| compound | space group | system | theory | result | observed |
|---|---|---|---|---|---|
| LaBN<sub>2</sub> | P-1 | ε<sub>biax</sub> = -1.5% in the (010) plane | PBEsol | lattice parameter a 6.453 Å; unit-cell edge length b 6.856 Å; c-axis lattice parameter 7.639 Å; mass density 6.051 g cm⁻³; mean nearest-neighbour (NN) spacing 1.702 Å; minimum first-shell coordination distance d<sub>min</sub> of La 2.366 Å | LaBN2 (P-1): a = 6.613, b = 6.87, c = 7.798 Å (diffraction, on the paper's own axes) |
| CoPt2RuSi4 | Pm | at 6 GPa | r²SCAN | lattice parameter a 5.394 Å; unit-cell edge length b 3.272 Å; c-axis lattice parameter 6.085 Å; mass density 10.24 g cm⁻³; mean nearest-neighbour (NN) spacing 2.332 Å; minimum first-shell coordination distance d<sub>min</sub> of Si 2.274 Å | - |
| Na3AgH4O4 | Cm | -2.25% uniaxial strain along [010] | PBEsol | lattice parameter a 10.97 Å; unit-cell edge length b 6.786 Å; c-axis lattice parameter 3.406 Å; mass density 3.305 g cm⁻³; mean nearest-neighbour (NN) spacing 1.427 Å; minimum first-shell coordination distance d<sub>min</sub> of Ag 2.392 Å | - |
| In<sub>3</sub>GaN<sub>4</sub> | P3m1 | - | PBE | lattice parameter a 3.494 Å; c-axis lattice parameter 11.38 Å; mass density 6.492 g cm⁻³; mean nearest-neighbour (NN) spacing 2.099 Å; minimum first-shell coordination distance d<sub>min</sub> of N 1.954 Å; longest N–neighbour distance in the first coordination sphere 2.205 Å | - |
| alpha′-Ag<sub>3</sub>In | - | under an applied pressure of 5 GPa | PBEsol | lattice parameter a 4.080 Å; mass density 10.72 g cm⁻³; mean nearest-neighbour (NN) spacing 2.885 Å; minimum first-shell coordination distance d<sub>min</sub> of Ag 2.885 Å; longest Ag–neighbour distance in the first coordination sphere 2.885 Å; volume change -4.277 % | Ag3In (Pm-3m) at ambient pressure: a = 4.144 Å (diffraction) |
| Ni<sub>2</sub>GeSi | Pmc2<sub>1</sub> | - | PBEsol | lattice parameter a 3.425 Å; unit-cell edge length b 5.626 Å; c-axis lattice parameter 5.178 Å; mass density 7.262 g cm⁻³; mean nearest-neighbour (NN) spacing 2.292 Å; minimum first-shell coordination distance d<sub>min</sub> of Ge 2.316 Å | - |
| In<sub>5</sub>P<sub>3</sub>As<sub>2</sub> | I-4m2 | - | PBEsol | lattice parameter a 4.220 Å; c-axis lattice parameter 29.76 Å; mass density 5.119 g cm⁻³; mean nearest-neighbour (NN) spacing 2.571 Å | - |
| Zn<sub>2</sub>SbI | P-6m2 | under an applied pressure of 0.5 GPa | PBEsol | lattice parameter a 4.028 Å; c-axis lattice parameter 6.871 Å; mass density 6.527 g cm⁻³; mean nearest-neighbour (NN) spacing 2.817 Å | - |
| WMoN<sub>2</sub> | Pmm2 | - | r²SCAN | lattice parameter a 2.860 Å; unit-cell edge length b 2.872 Å; c-axis lattice parameter 4.967 Å; mass density 12.53 g cm⁻³; mean nearest-neighbour (NN) spacing 2.171 Å; minimum first-shell coordination distance d<sub>min</sub> of Mo 2.184 Å | - |
| BiSbSe<sub>3</sub> | - | isolated sheet | PBE | lattice parameter a 4.119 Å; mean nearest-neighbour (NN) spacing 2.881 Å; out-of-plane distance between the outermost atoms 6.974 Å | - |
| As<sub>4</sub>S<sub>4</sub>TeSe | Imm2 | +3% axial strain in the [100] direction | r2SCAN+D3(BJ) | lattice parameter a 6.484 Å; unit-cell edge length b 6.337 Å; c-axis lattice parameter 14.20 Å; mass density 3.611 g cm⁻³; mean nearest-neighbour (NN) spacing 2.337 Å; minimum first-shell coordination distance d<sub>min</sub> of As 2.264 Å | - |
| GeHfO4 | P21/m | +3% uniaxial strain along [100] | PBEsol | lattice parameter a 6.225 Å; unit-cell edge length b 3.895 Å; c-axis lattice parameter 8.771 Å; mass density 4.921 g cm⁻³; mean nearest-neighbour (NN) spacing 1.833 Å; minimum first-shell coordination distance d<sub>min</sub> of O 1.740 Å | - |